Computed values

At the r²SCAN level, orthorhombic CoAg24Sn7 (space group Imm2, no. 44) (remark: the magnetic order is undecided) shows a largest atomic moment of 2.16 μB, a magnetisation of 0.04 T and a size of the spin polarisation at Fermi level of 8 %.
According to r²SCAN, monoclinic GeNb16V15O80 (space group Cm, no. 8) (remark: the magnetic order is undecided) has a largest atomic moment of 0.06 μB, a magnetisation of 0.00 T and a size of the spin polarisation at Fermi level of 39 %.
At the r²SCAN level, orthorhombic NiMn2S4 (space group Imma, no. 74) shows a largest atomic moment of 3.86 μB, a magnetisation of 0.58 T, a size of the spin polarisation at Fermi level of 36 % and a lead of parallel spins over the best other order of 50 meV per magnetic atom.
At the r²SCAN level, tetragonal HoMn2Ge2 (space group I4/mmm, no. 139) (remark: 4f moments left out) shows a largest atomic moment of 3.49 μB, a magnetisation of 0.00 T, a size of the spin polarisation at Fermi level of 0.00 % and a lead of parallel spins over the best other order of -53 meV per magnetic atom.
At the r2SCAN+rVV10 level, orthorhombic Li2Ba5Sr4 (space group Pbam, no. 55) shows a largest atomic moment of 0.19 μB and a size of the spin polarisation at Fermi level of 0.00 %.
According to r²SCAN, tetragonal BaTi4O6 (space group P4/mmm, no. 123) (remark: the magnetic order is undecided) has a largest atomic moment of 0.31 μB, a magnetisation of 0.03 T, a size of the spin polarisation at Fermi level of 35 % and a lead of parallel spins over the best other order of -4 meV per magnetic atom.
According to r2SCAN+rVV10, rhombohedral NaYbSe2 (space group R-3m, no. 166) has a largest atomic moment of 0.67 μB, a magnetisation of 0.00 T, a size of the spin polarisation at Fermi level of 0.00 % and a lead of parallel spins over the best other order of -10 meV per magnetic atom. Measurements on it find a saturation moment per atom of 0.375 μB (single crystal, in a saturating field, in the basal plane, 0.47 K, high-field magnetization).
At the r²SCAN level, Heusler Ni2MnGe (space group Fm-3m) shows a largest atomic moment of 3.68 μB, a magnetisation of 1.06 T, a size of the spin polarisation at Fermi level of 22 % and a lead of parallel spins over the best other order of 83 meV per magnetic atom.